formula, symmetry, system, method, remark, result, experimental value
beta-cristobalite silica, #122, +3% biaxial strain in the (110) plane, non-SCC DFTB (tight binding), -, volume 14.8 Å³/atom, unstrained SiO2 (P3121): volume 12.62 Å³/atom (diffraction)
BrI5P3Rh3, #157, -, PET-MAD-S 1.6+D3(BJ) (machine-learned potential), -, modulus of rigidity (Hill average) 17.78 GPa; E_VRH 46.46 GPa; elastic stiffness constant C11 99.28 GPa; elastic stiffness constant C12 36.58 GPa; elastic stiffness constant C13 15.40 GPa; elastic stiffness constant C33 52.39 GPa, -
CaZrPd2, P4/mmm, -, HSE06, doubtful, average electron speed at the Fermi level 5.455 10⁵ m/s, -
Ba4CaS5, #166, -, MACE-MPA-0 (machine-learned potential), -, formation energy from the elements -2.07 eV atom⁻¹, -
BaO6W2, #12, -, r2SCAN, -, volume 15.1 Å³/atom, -
CdS2Zn, #31, -, PBEsol, -, calculated smallest valence-to-conduction band gap at the same k-point 1.375 eV, -
GaPd2SrZn, #119, -, r2SCAN+rVV10, -, density of states within about 0.2 eV of the Fermi energy 0.395 states/eV per atom, -
aluminum nitride (AlN), -, -0.5% uniaxial strain along [0001], PET-OMat-S (machine-learned potential), -, "min. optical phonon freq. at Γ (imag. as negative) 232.7 cm-1; average lattice thermal conductivity at 300 K 280.9 W/m·K; lattice contribution to the thermal conductivity normal to the c axis at 300 K 288.1 W/m·K; c-axis lattice thermal conductivity at 300 K 266.5 W/m·K; isotopically pure lattice thermal conductivity κ_pure at 300 K, averaged over x, y and z 281.2 W/m·K", unstrained AlN (P63mc): thermal conductivity 180 W/(m K) (substrate ceramic)
GeSi2, #164, -3% biaxial strain in the (0001) plane, WC, -, volume 20.0 Å³/atom, -
Fr2Tl2I3Br, Pm, +1% uniaxial strain along [001], HSE06, -, lattice constant a 9.032 angstrom; lattice constant b 5.226 angstrom; c 9.230 angstrom; calculated density 5.312 g cm⁻³; average nearest-neighbour interatomic distance 3.601 angstrom; minimum distance from Tl to its nearest neighbors 3.521 angstrom, -
AgBa2La2NaS6, #38, -, EV93, -, mh* (harmonic average over directions) 1.613 m0, -
HfNa2Rb2Te4, #21, on the lattice of Cs2Na2HfTe4, HISS, -, calculated bandgap energy 3.08 eV, -
Ga4AlP3As2, R3m, -, LDA, -, mh* (harmonic average over directions) 0.160 m0, -
Ca2MgPd2, #71, "+2.4% biaxial strain in the (001) plane, other dimensions held", r2SCAN, -, calculated bandgap energy 0.00 eV, -
Co3Nb2Rh3, #69, -, PBEsol, -, density of states within about 0.4 eV of the Fermi energy 0.882 states/eV per atom; modulus of rigidity (Hill average) 152.8 GPa; E_VRH 385.5 GPa; maximum phonon frequency at Γ (simulation cell) 274.9 cm-1; ΔH_mix relative to NbRh3 (Pm-3m) and NbCo3 (Pm-3m) 33.76 meV atom⁻¹; ν_VRH 0.262, -
Al2AsInP2, #44, -, PBEsol, -, "speed of sound (shear waves, polycrystal) 3.218 km/s; Debye temperature derived from elastic moduli 376.9 K", -